compound; space group; case; functional; remark; result; observed
zinc-blende ZnS; F-43m; Na on Zn's site next to a vacancy of Zn; HSE; Na_Zn–v_Zn can rearrange into a lower defect; "binding energy (positive if they attract) (Fermi level at mid-gap) -0.58 eV; binding energy (positive if they attract) (Fermi level at the conduction band's bottom) -0.92 eV"; -
triclinic C12H8CdN8S2; P-1, #2; neutral H monovacancy (VH), Wyckoff position 2i (0.43, 0.51, 0.23), H-rich limit; r2SCAN+rVV10; -; "unrelaxed formation energy 2.80 eV; change of net moment 1 μB"; -
Pb3GeO5; P21; Ge vacancy, in the growth that favours it most; r2SCAN with HSE06 band edges; -; "formation energy with Fermi level at valence band top (charge +4) 2.50 eV; formation energy with Fermi level at valence band top (charge +3) 2.05 eV; formation energy with Fermi level at valence band top (charge +2) 2.81 eV; formation energy with Fermi level at valence band top (charge +1) 3.75 eV; formation energy with Fermi level at valence band top (charge -1) 5.19 eV; formation energy with Fermi level at valence band top (charge -2) 6.54 eV"; -
trigonal CdMgTe2; P3m1, #156; antisite Te on the Cd sublattice (TeCd), at the allowed chemical potentials that minimize its formation energy; r2SCAN+rVV10 with HSE06 band edges; -; "formation energy with Fermi level at valence band top (charge +2) 0.80 eV; formation energy with Fermi level at valence band top (charge +1) 1.05 eV; formation energy with Fermi level at valence band top (charge 0) 1.69 eV; formation energy with Fermi level at valence band top (charge -1) 3.27 eV; formation energy with Fermi level at valence band top (charge -2) 4.85 eV"; -
orthorhombic Ba5Sb4; Cmce, #64; O-for-Sb substitution (OSb), Wyckoff 8d, x = 0.2, y = 0, z = 0; r2SCAN+rVV10 with HSE06 band edges; -; "unpaired electrons (charge +1) 0.00; unpaired electrons (charge 0) 1; unpaired electrons (charge -1) 0.00"; -
m-zirconium dioxide; -; C-for-O substitution paired with F in an interstitial position (C_O–F_i); r²SCAN; "C_O–F_i(+2) can rearrange into a lower defect; C_O–F_i(0) can rearrange into a lower defect; the host may rearrange around C_O–F_i(0); C_O–F_i can rearrange into a lower defect"; transition level above valence band (+2/0) 2.19 eV; -
cubic STO; Pm-3m, #221; (100) surface, outermost layer SrO, subsurface TiO2, from the bulk band edges; r²SCAN; -; ionization energy 3.67 eV; SrTiO3 (cubic perovskite, Pm-3m): ionisation energy 7.5 eV ((001) face, photoelectron spectroscopy)
hexagonal Ni12Hf2P7; P-6, #174; neutral Hf monovacancy (VHf), Wyckoff 1d, x = 1/3, y = 2/3, z = 0.5, hafnium-rich growth; r²SCAN; -; "unrelaxed formation energy 2.73 eV; change of net moment 0.0 μB"; -